Calculated properties

Formula, Symmetry, Case, Theory, Remark, Result, experiment
AlNiRuTi, F4̄3m, "neutral antisite aluminum on the titanium sublattice (Al_Ti), relative to the pure elements, supercell of 32 atoms", PET-OMat-S (machine-learned potential), -, formation energy 0.00 eV, -
Sn₆Au₃Ni₂Co (1 0 0) surface, C2/m, 6.3 Å thick film, DFT-r2SCAN, -, mean distance to the nearest neighbour 2.592 Å; distance between the film's outermost nuclei 5.493 Å; shortest distance between two atoms 2.494 Å, -
Al₂Ni₃ (1 0 0) surface, Fdd2, 8.4 Å thick film, r²SCAN+rVV10, -, density of states within about 0.2 eV of the Fermi level 0.646 states/eV per atom, -
VWTa₂S₈, Imm2, "neutral vacancy on the sulfur sublattice (v_S) (site 2 of 4), 24-atom supercell", r²SCAN+D3(BJ), -, density of states within about 0.4 eV of the Fermi level 0.494 states/eV per atom, -
Ga₂SrTe₄, Cccm, -, DFT-PBEsol, -, volume 31.8 Å³ per atom, volume = 32.54 Å³/atom (diffraction)
Ni₃Ti₂ (0 0 1) surface, Cmcm, 4.3 Å thick film, r²SCAN+rVV10, -, density of states within about 0.2 eV of the Fermi level 0.927 states/eV per atom, -
Rb₄HCl₃, Cmmm, "tellurium atom occupying a chlorine lattice site (Te_Cl) (site 1 of 2), sublattice concentration 1/12", vdW-DF-cx, -, net spin moment of the cell 1 μB; largest spin moment on one atom 0.695 μB, -
PbSn₇Pd₇, Pm, -, DFT-PBEsol, -, formation energy -0.48 eV per atom, -
Cs4RbCuSb2, R-3m, -, DFT-r2SCAN, -, electron effective mass 0.23 electron masses, -
Pt₃Pd₂Te, C2/m, -, DFT-r2SCAN, "doubtful: the average over energy may be far from the value at the Fermi level itself, and can even change the other way", density of states within about 0.4 eV of the Fermi level 0.688 states/eV per atom, -
HfSnGe2O8, Cmmm, "(100) surface, 9.7 Å film", DFT-r2SCAN, -, ionization energy 8.06 eV, -
Sr2BiF2, I4/mmm, -, HSEsol, -, density of states within about 0.2 eV of the Fermi level 0.130 states/eV per atom, -